Calculated properties

manganese monoxide [Iba2] by r2SCAN+U -> volume 14 Å³ per atom [experimental value: MnO (Fm-3m): volume 10.96 Å³/atom (diffraction)]
Mn5Li3N8 [R-3m] by r2SCAN meta-GGA -> volume 9 Å³ per atom
Pt2LaO4 [I4_1/a] by r2SCAN meta-GGA -> volume 13 Å³ per atom
Sc2ClF5 [C2/m] by r2SCAN+rVV10 -> volume 16 Å³ per atom
V2Sr3Ba4O11 [I4/mmm] by r2SCAN+U+rVV10 -> volume 16 Å³ per atom
Fe3Sm4GeO12 [P1] by HSE06 hybrid DFT -> volume 14 Å³ per atom
Rb3Au3Sb2 [R-3m] by r2SCAN meta-GGA -> volume 34 Å³ per atom [experimental value: volume 32.49 Å³/atom (diffraction)]
GaNi2Lu6 [Immm] by r2SCAN meta-GGA -> volume 22 Å³ per atom
AuPdYGe2 [I-4m2] by r2SCAN meta-GGA -> volume 19 Å³ per atom
Nb4OsN3H2 [P6_3/mmc], without spin polarization by r2SCAN meta-GGA -> volume 10 Å³ per atom
ordered AuTe0.5S0.5 [Cm] by r2SCAN+D4 -> volume 25 Å³ per atom
Al2ZnLi2S5 [Pna2_1] by r2SCAN meta-GGA -> volume 20 Å³ per atom
Eu3Au2 [R-3] by r2SCAN meta-GGA -> volume 30 Å³ per atom
Au2CsAs [P4_12_12] by r2SCAN meta-GGA -> volume 36 Å³ per atom
Ni4MnTh [P-6m2] by r2SCAN meta-GGA -> volume 14 Å³ per atom
MnPoO3 [Pnma] by r2SCAN+U -> volume 13 Å³ per atom